Calculated properties

When cubic HfCo2Ga (Fm-3m) (-3% axial strain in the [111] direction) is calculated with r²SCAN, the unit cell dimension a is 5.960 angstrom, the volumetric mass density is 11.50 g/cm^3, the mean distance to the closest neighbouring atom is 2.506 angstrom, the minimum first-shell coordination distance d_min of Co is 2.498 angstrom, the distance from Co to its farthest first-shell neighbor is 2.608 angstrom and the mean transverse strain ε_trans is 0.788 %. Measurements on unstrained HfCo2Ga (Fm-3m) find a = 6.032 Å.

When monoclinic Sn2O3 (P2_1/c) is calculated with r²SCAN, the unit cell dimension a is 7.401 angstrom, the lattice parameter b is 5.403 angstrom, the c-axis lattice parameter is 7.684 angstrom, the volumetric mass density is 6.762 g/cm^3, the mean distance to the closest neighbouring atom is 2.078 angstrom and the conventional unit cell angle β is 114.2 deg.

We ran r²SCAN on trigonal VNbCSn (P-3m1) and found that its unit cell dimension a is 3.193 angstrom, its c-axis lattice parameter is 13.36 angstrom, its volumetric mass density is 7.733 g/cm^3 and its mean distance to the closest neighbouring atom is 2.315 angstrom.

We ran r2SCAN+rVV10 on tetragonal Cu2CrS4 (I-42m) (at 8 GPa) and found that its unit cell dimension a is 5.083 angstrom, its c-axis lattice parameter is 8.983 angstrom, its volumetric mass density is 4.398 g/cm^3, its mean distance to the closest neighbouring atom is 2.138 angstrom, its minimum first-shell coordination distance d_min of S is 2.111 angstrom and its distance from S to its farthest first-shell neighbor is 2.207 angstrom.

When M-type LuTaO4 (C2/c) (-2.4% (001) biaxial strain) is calculated with r²SCAN, the unit cell dimension a is 6.751 angstrom, the lattice parameter b is 10.57 angstrom, the c-axis lattice parameter is 5.032 angstrom, the volumetric mass density is 10.09 g/cm^3, the mean distance to the closest neighbouring atom is 1.952 angstrom and the minimum first-shell coordination distance d_min of O is 1.856 angstrom. Measurements on unstrained LuTaO4 (phase not stated) find a density of 9.75 g/cm³.

When tetragonal MgRu2B2 (P4/mbm) is calculated with r²SCAN, the unit cell dimension a is 6.073 angstrom, the c-axis lattice parameter is 2.870 angstrom, the volumetric mass density is 7.785 g/cm^3 and the mean distance to the closest neighbouring atom is 2.189 angstrom.

When monoclinic ordered AgInS1.5Se0.5 (C2) is calculated with HSE06, the unit cell dimension a is 12.92 angstrom, the lattice parameter b is 5.943 angstrom, the c-axis lattice parameter is 6.007 angstrom, the volumetric mass density is 5.028 g/cm^3, the mean distance to the closest neighbouring atom is 2.516 angstrom and the conventional unit cell angle β is 117.3 deg.

When tetragonal Mg4RhCu (I422) is calculated with PBEsol, the unit cell dimension a is 6.316 angstrom, the c-axis lattice parameter is 5.361 angstrom, the volumetric mass density is 4.094 g/cm^3 and the mean distance to the closest neighbouring atom is 2.685 angstrom.